Computed values

Ti2W5 (space group R-3m), (0001) surface, ending in Ti over W
functional: r2SCAN
workfunction: 3.4 eV

Mg₃Rh₄Sb(10-11) slab (space group R-3m), terminated by a half layer of Mg, with Rh, Mg, Rh and Sb beneath
functional: r2SCAN
workfunction: 3.9 eV

Ba₈Bi₁₀O₂₇(01-12) slab (space group R-3), terminated by 2 O, with BaBi beneath
functional: r2SCAN
workfunction: 3.8 eV

Al₂Li₃(0001) slab (space group R-3m), Li-terminated, with Al beneath
functional: r2SCAN
workfunction: 2.7 eV

CuNi₂Zn₃(100) slab (space group P4/mmm), terminated by a half layer of Ni₂Cu, with 3 Zn beneath
functional: r2SCAN
workfunction: 4.2 eV

La3Sn7 (space group Cmmm), (001) surface, ending in 2 Sn (out of 5 Sn) over La3Sn2
functional: r2SCAN
workfunction: 3.9 eV

ordered Ag₂Te₀.₅S₂.₅(001) slab (space group I4/m), Ag₄TeS₅-terminated, with Ag₄TeS₅ beneath
functional: r2SCAN
workfunction: 4.9 eV

Ti2GeN (space group P63/mmc), (10-11) surface, ending in Ge over Ti and N
functional: r2SCAN
workfunction: 3.7 eV

C14 Mg₂Y(10-10) slab, terminated by a half layer of Mg, with 2 Mg and Y₂Mg beneath
functional: r2SCAN
workfunction: 3.6 eV

NiSi₆₄(111) slab (space group P-43m), terminated by 16 Si, with 16 Si, 16 Si, 16 Si and Ni beneath
functional: r2SCAN
workfunction: 4.9 eV

Sr3NiRhO6 (space group R-3c), (11-20) surface, ending in 2 Sr over 2 O
functional: r2SCAN
workfunction: 2.4 eV

In₃Sr₅(101) slab (space group I4/mcm), terminated by a half layer of Sr, with Sr and In beneath
functional: r2SCAN
workfunction: 2.6 eV

La5Si3 (space group I4/mcm), (001) surface, ending in half a plane of Si over 2 La
functional: r2SCAN
workfunction: 3.0 eV

CuF₆Sr(10-11) slab (space group R-3m), terminated by a half layer of Sr, with 2 F beneath
functional: r2SCAN
workfunction: 6.7 eV

Ba2Rh2In3 (space group C2/m), (001) surface, ending in In over Rh
functional: r2SCAN
workfunction: 3.7 eV

BaGe₂Mg₂(101) slab (space group I4/mmm), Ba-terminated, with Mg beneath
functional: r2SCAN
workfunction: 2.0 eV

Sc4AgAl3 (space group Pmmm), (011) surface, ending in ScAl over ScAl and ScAl
functional: r2SCAN
workfunction: 3.6 eV

Hf₂In₃Ir₂Ti(011) slab (space group Amm2), HfIn-terminated, with In beneath
functional: r2SCAN
workfunction: 4.1 eV

Hf₃NTa(110) slab (space group Pm-3m), HfTaN-terminated, with 2 Hf beneath
functional: r2SCAN
workfunction: 3.2 eV

ordered ZrSb₀.₂₅As₀.₂₅P₀.₅(0001) slab (space group P-6m2), Zr-terminated, with P, Zr and As beneath
functional: r2SCAN
workfunction: 3.9 eV

FeSi₂(001) slab (space group Cmce), Fe-terminated, with 2 Si beneath
functional: r2SCAN
workfunction: 4.9 eV
measured: FeSi2 (Cmce): work function 4.7 eV (film, ultraviolet photoelectron spectroscopy)

TiP (space group P63/mmc), (10-11) surface, ending in Ti over P
functional: r2SCAN
workfunction: 3.2 eV

Ca₃Ni₄Si₄(110) slab (space group I-43m), Ni-terminated, with Si beneath
functional: r2SCAN
workfunction: 3.7 eV

Cu₄InTb(111) slab (space group F-43m), Tb-terminated, with Cu beneath
functional: r2SCAN
workfunction: 3.0 eV